We ran mTASK on SnSeO (P3₁, No. 144) (biaxial ε_∥ = +0.5%, (0001) plane) and found that its theoretical direct band gap is 2.611 eV.
We ran DFT-HSE06 on Mg2SnSiN4 (I-4) (-4.5% biaxial strain in the (001) plane) and found that its theoretical direct band gap is 3.827 eV.
We ran r2SCANh on In₃Sb₂As (I4̄m2, No. 119) and found that its theoretical direct band gap is 0.241 eV.
We ran r2SCAN50 on indium mononitride (P6₃/mmc, No. 194) and found that its theoretical direct band gap is 2.930 eV. In experiments on InN (P63mc), the band gap is 0.69 eV.
We ran HSE06+D3(BJ) on C₁₀H₄Br₂N₄S₄ (P2₁/c, No. 14) (P = 4 GPa) and found that its theoretical direct band gap is 1.915 eV and its hole eff. mass (directional harmonic avg.) is 1.013 m₀.
We ran PBEsol+D3(BJ) on BiAuSr₂O₆ (C2/m, No. 12) and found that its theoretical direct band gap is 1.583 eV.
We ran DFT-HSE06 on aluminum(III) oxide (Pnma, No. 62) and found that its theoretical direct band gap is 5.534 eV. In experiments on Al2O3 (R-3c), the band gap is 8.8 eV.
We ran DFT-HSE06 on Cd2Mg3S3Se2 (Imm2) and found that its theoretical direct band gap is 2.832 eV.
When As₄SO₇ (P1̄, No. 2) is calculated with sX-LDA, the theoretical direct band gap is 3.900 eV.
We ran DFT-r2SCAN on AuTlSe (Cmcm, No. 63) (with the lattice vectors of KAuSe) and found that its theoretical direct band gap is 0.561 eV.
When copper vanadium selenide (P4̄3m, No. 215) (P4̄3m starting geometry) is calculated with HSE12s, the theoretical direct band gap is 2.011 eV.
We ran DFT-r2SCAN on Ag₂Mg₂Sr₃P₄ (P3̄m1, No. 164) and found that its theoretical direct band gap is 0.995 eV.
When TiSiO4 (P21) is calculated with DFT (LDA), the theoretical direct band gap is 3.609 eV.
When InLuSe₂ (R3̄m, No. 166) is calculated with PBEsol+SOC, the theoretical direct band gap is 1.201 eV.
We ran DFT-HSE06 on BiSr₄Br₅ (C2/m, No. 12) and found that its theoretical direct band gap is 1.921 eV.
We ran DFT (LDA) on GaB₂NP₂ (P3m1, No. 156) and found that its theoretical direct band gap is 1.060 eV.
When potassium metaaluminate (Pbca, No. 61) (biaxial ε_∥ = +1.6%, (001) plane) is calculated with DD-r2SCANH, the theoretical direct band gap is 8.050 eV.
When C₄H₇BrINS₂ (Cc, No. 9) (P = 12 GPa) is calculated with r2SCAN+D3(BJ), the theoretical direct band gap is 2.404 eV.
We ran DFT (LDA) on MoW₃S₆Se₂ (P3m1, No. 156) and found that its theoretical direct band gap is 0.954 eV.
We ran DFT-r2SCAN on SrSO3 (P21/m) and found that its theoretical direct band gap is 4.993 eV.
We ran r2SCANh on In₂GeS₅ (P1, No. 1) and found that its theoretical direct band gap is 2.729 eV.
We ran DFT-r2SCAN on anti-ReO3 tricopper nitride (biaxial ε_∥ = +0.8%, (110) plane) and found that its theoretical direct band gap is 0.817 eV. In the lab, Cu3N (Pm-3m) shows a smallest direct gap of 2.15 eV (film, deposited in pure N2 at 5.0 Pa, Tauc plot).
We ran HSE06+D3 on B2S2O9 (C2) (at 3 GPa) and found that its theoretical direct band gap is 9.781 eV and its hole eff. mass (directional harmonic avg.) is 2.245 m₀.
When SnGe₄Si₇ (P3m1, No. 156) (ε_biax = +3% in the (0001) plane, all other strains zero) is calculated with DFT-r2SCAN (remark: doubtful: the gap is so narrow that the bands may be crossed or inverted), the theoretical direct band gap is 0.069 eV.